Computed values

A15 Nb3Sn (space group Pm-3n) / DFT-PBEsol / average volume per atom: 18.2 Å3/atom; vs observed: volume 18.49 Å³/atom (diffraction)
vanadium dioxide(R) / DFT-PBEsol (remark: doubtful) / average volume per atom: 9.6 Å3/atom; vs observed: volume 9.77 Å³/atom (diffraction)
HfN$_{2}$V (space group Pmmn, orthorhombic) / vdW-DF-C09 / average volume per atom: 10.0 Å3/atom
Si$_{6}$TaTi$_{2}$ (space group C222, orthorhombic) / DFT-PBEsol / average volume per atom: 14.0 Å3/atom
Bi$_{3}$Th$_{5}$ (space group P6$_{3}$/mcm, hexagonal) / DFT-r2SCAN / average volume per atom: 32.2 Å3/atom
Co2NiSi6 (space group I4/mmm), -1% biaxial strain in the (100) plane / GFN1-xTB (tight binding) / average volume per atom: 13.9 Å3/atom
Hg$_{5}$SeTe$_{4}$ (space group I4/mmm, tetragonal) / DFT-r2SCAN / average volume per atom: 27.6 Å3/atom
AuCu3-type lanthanum tristannide / DFT-PBE / average volume per atom: 27.8 Å3/atom; vs observed: volume 27.34 Å³/atom (diffraction)
Mn6IrFeN2 (space group Fm-3m), -1.2% biaxial strain in the (001) plane / PET-OMat-S (machine-learned potential) / average volume per atom: 10.8 Å3/atom
L12 In$_{3}$Sc / vdW-DF-cx / average volume per atom: 22.5 Å3/atom; vs observed: volume 22.18 Å³/atom (diffraction)
Hf$_{4}$Se$_{9}$TeZr (space group P3m1, trigonal) / PBE+D3(BJ) / average volume per atom: 24.6 Å3/atom
Cd$_{4}$Pb$_{2}$S$_{5}$Te (space group P3m1, trigonal) / DFT-PBE / average volume per atom: 30.4 Å3/atom
In3GaN2As2 (space group Pmm2) / PET-MAD-S 1.6 (machine-learned potential) / average volume per atom: 20.0 Å3/atom
cadmium gallate spinel / DFT-PBE / average volume per atom: 12.0 Å3/atom
GePb (space group P6$_{3}$/mmc, hexagonal), at 4.5 GPa / DFT-PBE / average volume per atom: 25.1 Å3/atom
potassium hexachlorotitanate (space group P2$_{1}$/c, monoclinic) / MACE-MPA-0 (machine-learned potential) / average volume per atom: 30.1 Å3/atom; vs observed: K2TiCl6 (Fm-3m): volume 26.08 Å³/atom (diffraction)
niobium phosphide (space group I4$_{1}$md, tetragonal), +1% biaxial strain in the (001) plane / MS2 / average volume per atom: 16.0 Å3/atom
Ga4Sb3Bi (space group Pm) / vdW-DF2 / average volume per atom: 34.8 Å3/atom
Al$_{2}$CuNi (space group P4/mmm, tetragonal) / MACE-MPA-0 (machine-learned potential) / average volume per atom: 12.5 Å3/atom
Hg4InFeO7 (space group P63/mmc) / PBE+U / average volume per atom: 15.8 Å3/atom
SnSiO4 (space group Pmn21) / rigid-ion Morse (force field) / average volume per atom: 10.1 Å3/atom
AlGaO$_{3}$ (space group R3c, rhombohedral), -2% biaxial strain in the (11-20) plane / DFT-PBEsol / average volume per atom: 8.9 Å3/atom
Fe$_{3}$Ni$_{2}$Pd (space group C2/m, monoclinic), +1% biaxial strain in the (001) plane / EAM (force field) / average volume per atom: 12.2 Å3/atom
AsGaInSb (space group Pm, monoclinic) / PBE+D4 / average volume per atom: 28.8 Å3/atom